Calculated properties

Formula	Space group	Case	observed	Functional	Remark	Computed Eg [eV]
BeCd3O4	P3m1	-	-	DFT-PBE	-	0.3
GaInO3	No. 155	+0.75% [0001] uniaxial strain	unstrained GaInO3 (β-Ga2O3 type, C2/m): band gap 3.3 eV (approximate)	LAK	-	2.6
CaCdZnS3	No. 156	(0001) biaxial strain, ε = -1%	-	BLYP	-	1.5
TiZrO4	P-4m2	on the lattice of HfZrO4	unstrained TiZrO4 (alloy, Pbcn): band gap 3.65 eV (diffuse reflectance at room temperature)	DFT (LDA)	-	2.0
Ni2SbTe2	No. 194	-	-	rev-vdW-DF2	-	0.0
YScSb4	No. 38	at 1.5 GPa	-	RPBE	-	0.0
Hf4ZrN5	No. 166	(010) biaxial strain, ε = +2%	-	DFT-PBE	-	0.0
Li2TaNbO6	No. 148	(0001) biaxial strain, ε = -2%	-	PBE0@PBE	doubtful: the step to a band edge, which was taken from another method's bands, may not hold here	5.5
ScInO3	C2/m	-	-	HSEsol	-	4.2
MoAg	No. 65	-1% [001] uniaxial strain	-	LAK	-	0.0
NaNbO3	R3c	-	NaNbO3 (Pbcm): band gap 3.4 eV (photoconductivity)	DFT-PBE	-	2.8
Mg3Al2N4	C2/c	+2% biaxial strain in the (100) plane	-	HSE06@PBE	-	3.7
Sn3S5Se	No. 156	(0001) biaxial strain, ε = -0.75%	-	HSE06@PBE	-	1.4
ScAlN2	No. 166	-	-	DFT-HSE06	-	1.9
B2 ScCd	-	-	-	DFT-PBEsol	-	0.0
Y2Ti2O5Te2	I4/mmm	at 4 GPa	-	DFT-r2SCAN	-	0.0
Ga3PAs2	No. 8	uniaxial [001] strain of +2.4%, laterally clamped	-	HSE06@PBE	-	1.0
rutile GeO2	No. 136	(001) biaxial strain, ε = +1%	unstrained GeO2 (rutile, P42/mnm): band gap 4.68 eV (10 K, optical absorption)	DFT-HSE06	-	3.1
Ga2SeS	-	sheet	-	DFT (LDA)	-	2.2
HfSSe	No. 156	(0001) biaxial strain, ε = -1.2%	-	PBE+D3(BJ)	-	0.4
LuGaYN3	No. 44	at 6 GPa	-	HSE06@PBE	-	2.2
GaInNSb	R3m	-	-	rVV10	-	0.0
InGaAl4N6	No. 156	+1.5% biaxial (0001) strain at constant perpendicular cell length	-	HSE06@PBE	-	2.6
SrCu2O2	No. 141	(001) biaxial strain, ε = +0.8%	unstrained SrCu2O2 (tetragonal, I41/amd): band gap 3.3 eV (direct)	DFT-PBE	-	1.8